galena (lead(II) sulfide) [Fm-3m, cubic] (+1.2% biaxial strain in the (001) plane) was studied in DFT (PBEsol) (remark: without LO-TO splitting), where its highest Γ-point phonon frequency equals 74 1/cm. As measured, unstrained PbS (Fm-3m) has a highest zone-centre phonon of 65.04 cm⁻¹ (300 K, zone-centre TO phonon).